compound  symmetry  case  method  cell volume per atom [Å^3/atom]  experiment
trigonal Al2GaP3  P3m1, #156  -2.4% biaxial strain in the (0001) plane  DFT-PBEsol  20  -
monoclinic Ca4Si2Se7S  Pm, #6  -0.8% biaxial strain in the (100) plane  DFT-PBEsol  24  -
Rb2ScCl5  P4/mmm  -  PET-OMat-S (machine-learned potential)  34  -
monoclinic BiYNa2Te4  P2/m, #10  -1% biaxial strain in the (100) plane  DFT-PBEsol  31  -
monoclinic Cd2Sn2As2BiSb  C2, #5  +2.4% uniaxial strain along [100]  DFT-r2SCAN  32  -
tetragonal AlCuMo  I4mm, #107  -  DFT-PBEsol  14  -
L12 Pt3Cu  Pm-3m  -  HISS  14  -
CdRh2In  Fm-3m  -  r2SCAN+rVV10  16  -
rhombohedral Ga7P6As  R3m, #160  -  PET-MAD-S 1.6 (machine-learned potential)  21  -
cubic SrGeCl6  Fm-3m, #225  -  DFT-HSE06  35  -
Pd6CuAu2Zn3  Cmmm  -  vdW-DF3-opt1  14  -
orthorhombic In4GaP2As3  Imm2, #44  +3% biaxial strain in the (001) plane  DFT-PBEsol  27  -
hexagonal Co3YB2  P6/mmm, #191  at 20 GPa  DFT-HSE06  10  Co3YB2 (P6/mmm) at ambient pressure: volume 11.11 Å³/atom (diffraction)
tetragonal AuLaBa2  P4/mmm, #123  -  PET-MAD-S 1.6 (machine-learned potential)  40  -
3R-GaAgO2  -  at 2.5 GPa  DFT-PBEsol  12  GaAgO2 (Pna21) at ambient pressure: volume 13.59 Å³/atom (293 K, diffraction)
cubic VCsP2  Fd-3m, #227  -  PET-OMAD-S (machine-learned potential)  32  -
trigonal Al2NP  P3m1, #156  -  DFT-PBEsol  15  -
ZrSn2S2Se4  P3m1  -2.4% uniaxial strain along [0001]  MACE-MPA-0+D3(BJ) (machine-learned potential)  24  -
tetragonal Ac4SeS3Br4  I-42m, #121  -  DFT-PBEsol  31  -
rhombohedral ZnLiAs  R-3m, #166  -  BEEF-vdW  21  -
B2 GaCo  Pm-3m, #221  -  MACE-MPA-0 (machine-learned potential)  12  volume 11.98 Å³/atom (diffraction)
rhombohedral Al7P2As3N2  R3m, #160  -  DFT-PBEsol  18  -
monoclinic SnPb2CaTe4  P2/m, #10  -1.2% uniaxial strain along [001]  DFT-r2SCAN  34  -
rhombohedral Sb4Te3  R-3m, #166  at 1.5 GPa  HSE06+D3(BJ)  29  -
trigonal Mg2SiO4  P-3m1, #164  -  rigid-ion Morse (force field)  11  Mg2SiO4 (Pnma): volume 10.37 Å³/atom (295 K, diffraction)
Li2SrBr4  C2/m  -  PET-OMAD-S (machine-learned potential)  30  -
monoclinic ordered Mo0.75W0.25O3  Cm, #8  -2.4% biaxial strain in the (001) plane  vdW-DF  15  -
In4NAs3  P3m1  at 1.5 GPa  DFT-HSE06  24  -
tetragonal CuHf5  P4/mmm, #123  -  DFT-r2SCAN  20  -
Rb2BiSbO4  C2  -1.5% uniaxial strain along [100]  DFT-r2SCAN  21  -
BaSbAsBi  Cm  -  r2SCAN+D3(BJ)-ATM  34  -
tetragonal AuKCs3Cl3  P4/mmm, #123  -  MACE-MPA-0 (machine-learned potential)  42  -